Computed values

When MnCoGe (P6_3/mmc) (-1% equibiaxial strain in (0001)) is calculated with PET-OMat-S (machine-learned potential), the V/N is 12.2 Å3/atom.
When KC8 (Fddd) is calculated with RPBE, the V/N is 13.3 Å3/atom.
We ran PBE on RbCaBr2I (Pmma) and found that its V/N is 41.0 Å3/atom.
We ran r2SCAN on Ge3C (C2/m) (-2% equibiaxial strain in (010)) and found that its V/N is 16.3 Å3/atom.
We ran rigid-ion Morse (force field) on Mg2SiO4 (P-3m1) and found that its V/N is 10.8 Å3/atom. Measurements on Mg2SiO4 (Pnma) find a volume of 10.37 Å³/atom (298 K, diffraction).
We ran PBEsol on ordered Pt2Ge0.5Si0.5 (C2/m) and found that its V/N is 15.9 Å3/atom.
We ran GFN1-xTB (tight binding) on omega-phase Ti and found that its V/N is 18.3 Å3/atom. In experiments on Ti (P63/mmc), the volume is 17.66 Å³/atom (diffraction).
When Co4HfTiSi4 (Cmmm) is calculated with RPBE, the V/N is 13.4 Å3/atom.
When Janus SnSSe (P3m1) (-1% biaxial strain in the (0001) plane) is calculated with PET-OMAD-S+D3(BJ) (machine-learned potential), the V/N is 22.1 Å3/atom.
We ran PBE on CaPbZr2O6 (P4/mmm) and found that its V/N is 14.4 Å3/atom.
We ran MACE-MPA-0 (machine-learned potential) on ordered W0.5Mo0.5O3 (Imma) (at p = 2 GPa) and found that its V/N is 14.3 Å3/atom.
We ran PBEsol on alpha-MgLiN (F-43m) and found that its V/N is 10.2 Å3/atom.